| Crystal | Space group | Case | Theory | Remark | Computed energy gap [eV] | observed |
|---|---|---|---|---|---|---|
| Hf2SnSiO8 | P-1 | (1+1) SL | PBE | - | 2.83 | - |
| Li2BrCl | R-3m | (4+4) SL | HSEsol | - | 6.04 | - |
| MgCdSe2 | I-42d | - | HSE06@PBE | - | 2.44 | - |
| BiSbSTe2 | - | sheet | PBE+D3(BJ) | - | 0.83 | - |
| Mg3AsP | P3m1 | 1 + 1 superlattice | HSE06@PBE | - | 1.72 | - |
| Nb4AsP3 | Cm | - | PBEsol | - | 0.00 | - |
| ZrSnS3Te | P2 | 2 + 2 superlattice | PBEsol | - | 1.00 | - |
| CsRbSn2Br6 | P4/mmm | 1 + 1 superlattice | PBE+D3(BJ) | - | 0.38 | - |
| LaLuGeI2 | - | two-dimensional crystal | PBE+D3(BJ) | - | 0.30 | - |
| MgCdO2 | P-4m2 | - | PBE0@PBE | - | 3.16 | - |
| Sn2SiGeC4 | P-4m2 | (2+2) SL | HSE06@PBE | - | 1.97 | - |
| WSiC2 | P63mc | - | PBE+SOC | - | 0.00 | - |
| BiAsSe2Te | - | two-dimensional crystal, bilayer, 180° twist, Te on top of Se | HSEsol | - | 0.74 | - |
| CdZnSSe | P3m1 | - | LDA | - | 0.96 | Cd0.5Zn0.5S0.5Se0.5 (wurtzite, P63mc): band gap 2.43 eV (film, 300 K, optical transmission) |
| rhodochrosite (MnCO3) | R-3c | - | LDA | not the ground state | 1.76 | - |
| W2SiGe | Pmm2 | - | PW91+SOC | - | 0.00 | - |
| GaAlBiSb | P3m1 | 3 + 3 superlattice | PBEsol | - | 0.00 | - |
| PbHgTe2 | - | two-dimensional crystal, bilayer, 0° twist, Te atop Hg | r2SCAN+D3(BJ) | doubtful | 0.62 | - |
| Cd4S2TeSe | Pm | (1+1) SL | PBE0@PBE | - | 1.78 | - |
| WMoRu6 | P-6m2 | - | RPBE | - | 0.00 | - |
| GaN | - | - | GW (G0W0 from PBE) | - | 2.83 | band gap 3.4 eV (wurtzite, optical) |
| HfTiMo2CN3 | P3m1 | (2+2) SL | PBE | - | 0.00 | - |
| Ti2Ni2SiGe | R3m | (1+1) SL | PBEsol | - | 0.70 | - |
| Zn2TeS | P-4m2 | - | HSE06@PBE | - | 1.71 | ZnS0.5Te0.5 (alloy): band gap 2.36 eV |